Computed values

Compound & Symmetry & Case & Method & Remark & Result \\
\hline
Ba$_2$CaTeO$_6$ & No. 225 & - & a hybrid's calculation of manganese's light (HSE06 ΔSCF on r2SCAN+U's structure, scaled to measurement) & - & Mn²⁺ photoluminescence (PL) energy 2.354 eV \\
Nb$_7$Mo & No. 187 & - & r²SCAN & - & calculated energy band gap 0.00 eV \\
CsW2O6 & Fd-3m & - & PBEsol & with most of the surface rearranged & weighted surface energy of the Wulff shape 0.617 J m⁻²; flatness of the Wulff polyhedron 1; particle elongation (Gibbs–Wulff construction) 1; sphericity of the Wulff shape 0.96; E$_f$ of a 5 nm nanoparticle -2.151 eV/atom \\
Sn$_4$SbSe$_7$ & No. 8 & - & r2SCAN+rVV10 & - & formation energy from the elements -0.39 eV/atom \\
KSnTe$_2$ & No. 140 & - & r²SCAN & - & net magnetization 0.00 μB per atom \\
Sr16Y7InTa8O48 & I4/m & - & HSE06 & - & calculated energy band gap 5.49 eV \\
Hf$_2$N (dihafnium nitride) & No. 58 & without spin polarization & r2SCAN+rVV10 & - & shear elastic modulus 122 GPa; Young's modulus (Y) 305 GPa \\
CdC$_6$O$_4$N$_2$H$_2$ & No. 14 & - & r2SCAN+rVV10 & - & B$_0$ 27 GPa \\
Rh$_5$Ge$_2$Si & No. 55 & - & r²SCAN & - & ρ 10.32 g/cc; ΔE vs. competing phases 19 meV per atom; E$_{coh}$ 5.52 eV/atom; electronic DOS g(E$_F$) 0.58 per eV per atom \\
Ti$_4$Ge$_3$Si & No. 11 & - & PBEsol & - & shear elastic modulus 86 GPa; Young's modulus (Y) 216 GPa \\
Ni₆NdGe₄ & No. 187 & temperature: 1600 & PET-OMat, by classical dynamics & - & mean CLTE, 300 K to 1600 K (MD, universal potential) 18.6 ×10⁻⁶ K⁻¹ \\
YSn2 & Cmcm & - & r²SCAN & - & shear elastic modulus 40 GPa; Young's modulus (Y) 100 GPa \\
BaPb3O4 & P-62c & - & HSE06 & - & calculated smallest valence-to-conduction band separation at the same k-point 2.92 eV \\
Rb$_2$Bi(IO$_3$)$_5$ & No. 39 & - & HSE06 with spin-orbit coupling & - & calculated energy band gap 4.01 eV \\
LiScSiO$_4$ & No. 62 & - & DD-RSH-CAM & - & calculated E$_g$^dir − E$_g$ (DD-RSH-CAM) 0.00 eV \\
LiVO$_3$ (lithium metavanadate) & No. 2 & (100) facet & r²SCAN & - & E$_{vac}$ − E$_{VBM}$ 8.30 eV \\
BaCa$_2$Ti$_2$O$_7$ & No. 139 & - & r²SCAN & - & ρ 4.66 g/cc; ΔE vs. competing phases 26 meV per atom; E$_{coh}$ 6.32 eV/atom \\
CaMgZn & No. 38 & (120) facet & r²SCAN & - & electron work function 3.13 eV \\
Y$_4$C$_5$ & No. 10 & - & r²SCAN & - & ρ 4.77 g/cc; ΔE vs. competing phases -2 meV per atom; E$_{coh}$ 6.53 eV/atom; electronic DOS g(E$_F$) 0.28 per eV per atom \\
AsTe & Fm-3m & (210) surface & r2SCAN+rVV10 & - & electron work function 4.44 eV \\
LuMoO4 & P2/c & - & r²SCAN & - & B$_0$ 180 GPa \\
TaNb$_2$B$_4$ & No. 71 & Zn interstitial (Zn$_\text{i}$) & r²SCAN & - & insertion voltage for a single Zn atom -4.06 V; relaxation volume of one Zn interstitial 19.4 Å3; ΔM$_{tot}$ of the cell on adding one Zn atom 0.00 μ_B \\
Ca$_3$Ni$_4$B$_4$N$_3$ & No. 139 & - & r²SCAN & - & shear elastic modulus 84 GPa; Young's modulus (Y) 212 GPa \\
wurtzite magnesium sulfide & - & - & r²SCAN & - & donor level depth E$_C$ − E$_D$ (hydrogenic model) 110.3 meV; orbit radius of a donor electron in the hydrogenic model 10.4 Å; static dielectric constant for point-charge screening 6.3 \\